Calculated properties

r2SCAN+rVV10 predicts that C16H15NO in P1 has a cell volume per atom of 8.9 A^3/atom.
DFT (r2SCAN) predicts that monoclinic FeRuRh3 in P21/m, monoclinic has a cell volume per atom of 13.5 A^3/atom.
DFT (r2SCAN) gives tetragonal YZrZn2 in P4/mmm, tetragonal a cell volume per atom of 20.3 A^3/atom.
DFT (r2SCAN) predicts that orthorhombic CaCu2Al10 in Fmmm, orthorhombic has a cell volume per atom of 16.5 A^3/atom.
r2SCAN+rVV10 predicts that triclinic HSeF in P1, triclinic has a cell volume per atom of 15.2 A^3/atom.
DFT (r2SCAN) predicts that BaIrGa3 in Imma has a cell volume per atom of 22.2 A^3/atom.
r2SCAN+rVV10 predicts that rhombohedral CsTl2BiBr6 in R3, rhombohedral has a cell volume per atom of 40.4 A^3/atom.
DFT (r2SCAN) predicts that orthorhombic HfTa2P in Cmcm, orthorhombic has a cell volume per atom of 17.2 A^3/atom.
DFT (r2SCAN) gives triclinic Ba4Sr5Ca3 in P-1, triclinic a cell volume per atom of 56.2 A^3/atom.
r2SCAN+rVV10 gives rhombohedral RbAmSe2 in R-3m, rhombohedral a cell volume per atom of 31.7 A^3/atom.
DFT (r2SCAN) gives orthorhombic Sc6Rh5Si in Cmmm, orthorhombic a cell volume per atom of 16.8 A^3/atom.
DFT (r2SCAN) gives triclinic NiPt in P1, triclinic a cell volume per atom of 13.3 A^3/atom.
DFT (r2SCAN) gives orthorhombic AgInGa in Pmmm, orthorhombic a cell volume per atom of 20.7 A^3/atom.
r2SCAN+U gives tetragonal Sr2YCu2CrO8 in P4/mmm, tetragonal a cell volume per atom of 11.7 A^3/atom.
DFT (r2SCAN) predicts that monoclinic ScZr5C6 in C2/m, monoclinic has a cell volume per atom of 13.0 A^3/atom.
DFT (r2SCAN) predicts that CaPt4In6 in P-6m2 has a cell volume per atom of 20.8 A^3/atom.
DFT (r2SCAN) gives monoclinic Pd2P2O7 in C2/c, monoclinic a cell volume per atom of 12.7 A^3/atom.
DFT (r2SCAN) gives trigonal BaSrIn2Ge2 in P-3m1, trigonal a cell volume per atom of 30.2 A^3/atom.
r2SCAN+rVV10 predicts that tetragonal RaPbCl4 in P4/mmm, tetragonal has a cell volume per atom of 31.3 A^3/atom.
r2SCAN+rVV10 predicts that triclinic C13H18N4O3S in P-1, triclinic has a cell volume per atom of 9.1 A^3/atom.
DFT (r2SCAN) predicts that orthorhombic Pb2CuPuS5 in Cmc21, orthorhombic has a cell volume per atom of 23.5 A^3/atom.
DFT (r2SCAN) gives monoclinic Li4GaSbO6 in C2, monoclinic a cell volume per atom of 9.2 A^3/atom.
DFT (r2SCAN) predicts that hexagonal Ti4AlGeC2 in P-6m2, hexagonal has a cell volume per atom of 13.6 A^3/atom.
DFT (r2SCAN) predicts that tetragonal LaRhAu2 in P4/mmm, tetragonal has a cell volume per atom of 19.8 A^3/atom.
r2SCAN+U predicts that olivine LiFePO4 has a cell volume per atom of 10.6 A^3/atom. As measured, it has a volume of 10.41 Å³/atom (diffraction).
r2SCAN+rVV10 gives rhombohedral NbTeSe in R3m, rhombohedral a cell volume per atom of 24.8 A^3/atom.
r2SCAN+rVV10 gives Nb5S8 in P312 a cell volume per atom of 18.5 A^3/atom.
r2SCAN+rVV10 gives triclinic C30H2F20O4Pt in P-1, triclinic a cell volume per atom of 11.7 A^3/atom.
DFT (r2SCAN) gives HfTiZn3 in Cmcm a cell volume per atom of 16.2 A^3/atom.
DFT (r2SCAN) gives Ca4Ag3Al in Pmm2 a cell volume per atom of 27.1 A^3/atom.
DFT (r2SCAN) predicts that triclinic TiV3Mo3 in P-1, triclinic has a cell volume per atom of 14.7 A^3/atom.
r2SCAN+U gives trigonal NiU2O6 in P321, trigonal a cell volume per atom of 13.3 A^3/atom.